Q: What does HSE06 give for the hexagonal C₂InNb₄P(112̄0) surface [No. 187] (film 8.0 angstroms in thickness)?
A: The work function Φ is 3.8 eV.

Task: estimate the PBEsol result for a neutral O interstitial in Ni3Sb [Pm-3n] (32-atom cell) (remark: doubtful: the average over energy may be far from the value at the Fermi level itself, and can even change the other way).
Answer: electronic density of states near the Fermi level (within about 0.4 eV) 0.953 states/eV per atom

Task: estimate the MACE-MPA-0 (machine-learned potential) result for a neutral vacancy on the zirconium sublattice (site 2 of 3) in rhombohedral C₇NbZr₆ [No. 166] (supercell size: 42 atoms, reference: pure elements) (remark: doubtful: the cell's symmetry or starting geometry may have kept it from a lower structure).
Answer: defect formation enthalpy ΔHf 7.3 eV

Q: What does mTASK give for the MoSi2-type Al₂Os(0 0 1) surface (film 8.3 angstroms in thickness)?
A: The work function Φ is 2.3 eV.

Q: What does PBEsol give for lanthanum incorporated on the strontium sublattice in tetragonal Ni₄Sb₄Sr₃ [No. 121] (site fraction 1/9)?
A: The electronic density of states near the Fermi level (within about 0.4 eV) is 0.685 states/eV per atom.

Task: estimate the r2SCAN result for rhombohedral Ga₅Mg₆N [No. 167].
Answer: formation energy -0.3 eV per atom

Task: estimate the PBEsol result for the hexagonal GaP(112̄0) surface (film 3.8 angstroms in thickness).
Answer: calculated smallest direct gap 1.946 eV
Experimentally, GaP (P63mc) has a band gap of 2.19 eV (nanostructure, film, 10 K, photoluminescence excitation).

Q: What does mBEEF give for silicon incorporated on the boron sublattice in cubic AlB₃N₄ [No. 215] (site fraction 1/12)?
A: The calculated largest gap near EF is 4.027 eV and the calculated HOMO-LUMO gap is 0.000 eV.

Task: estimate the AM05 result for a neutral vacancy on the nitrogen sublattice (next to 2 Ta) in orthorhombic La₂N₃OTa [No. 71] (35-atom simulation cell) (remark: doubtful).
Answer: total spin magnetic moment of the cell 0.006 μ_B and max. atomic spin moment ms 0.001 μ_B

Q: What does r2SCAN give for the (110) surface of TbPtSb [F-43m] (4.6 Å film) (remark: doubtful: the cell isn't fully relaxed)?
A: The net spin moment is 2.0 Bohr magnetons per atom.

Task: estimate the LDA result for monoclinic Br₂Cl₄Ta₂Zn [No. 12] (remark: doubtful: the average over energy may be far from the value at the Fermi level itself, and can even change the other way).
Answer: electronic density of states near the Fermi level (within about 0.4 eV) 0.306 states/eV per atom

Q: What does HSE03 give for tetragonal Au₄Er [No. 87]?
A: The calculated bandgap energy is 0.0 eV.

Q: What does HSE06 give for cubic CrPd₃ [No. 221]?
A: The net spin moment is 0.8 Bohr magnetons per atom.

Task: estimate the r2SCAN+SOC result for the monoclinic AgF₈La₂(0 1 0) surface [No. 12] (film 11.3 angstroms in thickness) (remark: doubtful: it includes the strain energy of another functional's geometry).
Answer: surface formation energy 0.5 J/m²

Q: What does r2SCAN give for the tetragonal MnTi₂Zr(1 1 0) surface [No. 123] (film 8.5 angstroms in thickness)?
A: The average nearest-neighbour interatomic distance is 2.552 angstrom, the extent of the slab's atomic coordinates along the surface normal is 6.494 angstrom and the minimum distance between any two atoms is 2.372 angstrom.

Task: estimate the HSE06 result for triclinic C₂Ge₃Si₁₁ [No. 1].
Answer: electronic density of states near the Fermi level (within about 0.4 eV) 0.052 states/eV per atom